How well do first-principles methods describe DyNi(SO4)(OH)3 (Pnma)?

Volume
- calculated, r2SCAN+U: 9.96 Å³/atom
- expt.: 9.89 Å³/atom (293 K, diffraction)